[LDA] terbium manganite in Pnma (remark: the same as without the splitting, since it is a metal in LDA): highest zone-center phonon frequency with LO-TO splitting = 617 cm⁻¹
[r²SCAN] monoclinic GaTe in C2/m: volume = 32.1 Å3/atom; vs lab value: volume = 29.94 Å³/atom (diffraction)
[HSE06+D3] CsTbCdSe3 in Cmcm: formation energy = -1.58 eV/atom
[optB86b-vdW] chalcopyrite zinc tin diarsenide: elastic stiffness c33 = 86.0 GPa, elastic stiffness c44 = 40.9 GPa, elastic stiffness c66 = 41.0 GPa